Q: What does MACE-MPA-0 (machine-learned potential) give for PtNiSi (space group F-43m) (remark: doubtful: the cell is unstable against strain in DFT)?
A: The elastic modulus C11 is 135.6 GPa, the elastic modulus C12 is 159.6 GPa and the elastic modulus C44 is -65.74 GPa.

Task: estimate the r2SCAN meta-GGA result for BaVSi3O9 (space group Cc).
Answer: magnetization M 0.1 μB/atom

Task: estimate the SevenNet-0 (machine-learned potential) result for HfMo3N4 (space group P-3m1) ((0001) plane strained biaxially by -4.5%).
Answer: volume 10 A^3/atom

Q: What does PW91 give for fluorite-type CoSi2 (space group Fm-3m) (-3% uniaxial strain along [111]) (remark: doubtful)?
A: The strain energy Es is 9.604 meV per atom.

Q: What does DFT-LDA give for zinc-blende AlP (space group F-43m) (+3.6% uniaxial strain along [110], other dimensions held) (remark: doubtful: the result may have an error that comes from the set-up or the analysis)?
A: The me* is 0.34 m_e.

Task: estimate the PBE+D3(BJ) result for GaYN2 (space group P-4m2).
Answer: incompressibility 133 GPa

Task: estimate the SevenNet-l3i5 (machine-learned potential) result for kyanite (Al2SiO5) (space group P-1).
Answer: volume 9 A^3/atom
Experiment gives it a volume of 9.19 Å³/atom (diffraction).

Task: estimate the GGA-PBEsol result for ordered Cs0.5Na0.5Cl (space group Cmcm).
Answer: volume 30 A^3/atom

Q: What does GGA-PBE give for Mo4FeCoB4 (space group P4/m)?
A: The lattice constant a is 5.723 Å, the cell length c is 3.183 Å, the mass density is 8.632 g/cm³, the nearest-neighbor distance averaged over all atoms is 2.121 Å, the shortest Co–X distance (X in the first shell) is 2.286 Å and the d_max from Co to its first coordination shell is 2.286 Å.

Q: What does PET-OMAD-S+D3(BJ) (machine-learned potential) give for ordered GaTe0.5Se0.5 (space group P-3m1) ((0001) plane strained biaxially by +2.4%) (remark: without LO-TO splitting)?
A: The maximum zone-center phonon frequency (no LO-TO splitting) is 286 cm-1.

Q: What does HSE06 hybrid DFT give for Sn2ZrTiO4S2 (space group I4mm)?
A: The calculated minimum direct band gap is 1.796 eV.

Task: estimate the RPBE result for Sc2PbHfO6 (space group Pmn21) (remark: doubtful: it includes the strain energy of another functional's geometry).
Answer: formation energy from the elements -2.8 eV/atom

Q: What does r2SCAN meta-GGA give for ordered Ga0.25Al0.75As (space group P2/m) ((100) plane strained biaxially by +2%)?
A: The near-Fermi-level density of states (DOS, window half-width ≈ 0.2 eV) is 0.233 states/eV per atom.

Q: What does GGA-PBE give for NbPbS2 (space group P63/mmc) (remark: doubtful)?
A: The near-Fermi-level density of states (DOS, window half-width ≈ 0.2 eV) is 0.387 states/eV per atom.

Q: What does GGA-PBEsol give for W2MoCrN4 (space group Cm) ((100) plane strained biaxially by -0.75%) (remark: doubtful)?
A: The near-Fermi-level density of states (DOS, window half-width ≈ 0.2 eV) is 0.533 states/eV per atom.

Task: estimate the PW91 result for Pb2HfNbO6 (space group P4mm) (pressure: 9 GPa).
Answer: density of states at the Fermi energy 0.452 states/eV per atom

Task: estimate the WC result for ThRu2 (space group Fd-3m).
Answer: calculated Eg 0.0 eV
When ThRu2 (Fd-3m) is measured, the band gap is 0 eV (a metal, no gap).

Task: estimate the PBE+D3(BJ) result for silver aluminate (space group I4mm) (pressure: 8 GPa).
Answer: volume 13 A^3/atom
In experiments on AgAlO2 (P63/mmc) at ambient pressure, the volume is 11.09 Å³/atom (diffraction).

Task: estimate the GGA-PBEsol result for hafnium (space group P6/mmm).
Answer: lowest q = 0 optical phonon frequency ν_opt (minus sign if imaginary) 66.08 cm-1

Task: estimate the GGA-PBE result for KBiTi2O6 (space group Amm2).
Answer: calculated minimum direct band gap 2.963 eV
As measured, K0.5Bi0.5TiO3 (alloy, P4mm) has an optical gap of 3.01 eV (ceramic, direct, (αhν)^2 plot, UV-visible Tauc plot).

Task: estimate the GGA-PBE result for ordered Sc0.5Al0.5N (space group P4/mmm) ((001) plane strained biaxially by +2%) (remark: doubtful).
Answer: lowest q = 0 optical phonon frequency ν_opt (minus sign if imaginary) -95.73 cm-1 and mean clamped-ion dielectric constant 8.943

Task: estimate the GGA-PBEsol result for Sn2LaNbO6 (space group Fm-3m).
Answer: formation energy from the elements -2.0 eV/atom

Task: estimate the PET-MAD-S 1.6 (machine-learned potential) result for Ga2AlAsSb2 (space group Imm2).
Answer: θD from elastic constants 284.9 K

Q: What does B3PW91 give for AlB3Sb4 (space group P-43m) (+2.25% shear deformation between [001] and [110]) (remark: doubtful: it includes the strain energy of another functional's geometry)?
A: The strain energy Es is 2.542 meV per atom.

Task: estimate the mBJ result for Zr5SiN8 (space group I-4).
Answer: me* 1.31 m_e

Task: estimate the rigid-ion Morse (force field) result for tetragonal barium titanate (space group P4mm) (remark: doubtful; without LO-TO splitting).
Answer: maximum zone-center phonon frequency (no LO-TO splitting) 645 cm-1
Experimentally, it has a highest zone-centre phonon of 515 cm⁻¹ (single crystal, Raman).

Q: What does GGA-PBE give for zirconium silicon sulfide (space group P4/nmm) ((001) plane strained biaxially by +1%)?
A: The calculated Eg is 0.0 eV.
Measurements on unstrained ZrSiS (tetragonal layered, P4/nmm) find a band gap of 0 eV (metallic, no gap).

Task: estimate the MACE-MPA-0 (machine-learned potential) result for HfVO4 (space group I41md) (remark: without LO-TO splitting).
Answer: maximum zone-center phonon frequency (no LO-TO splitting) 761 cm-1

Task: estimate the PET-OMat-S (machine-learned potential) result for HfNbTiN3 (space group P3m1).
Answer: volume 11 A^3/atom

Q: What does r2SCAN meta-GGA give for barium metaplumbate (space group Imma) (-1.5% strain along the [100] axis, no transverse cell relaxation)?
A: The calculated minimum direct band gap is 0.285 eV.

Q: What does PBE+D3(BJ) give for Ga6SeS5 (space group Cm)?
A: The calculated minimum direct band gap is 1.298 eV.

Task: estimate the WC result for a sheet of PtTaVS6.
Answer: calculated Eg 0.0 eV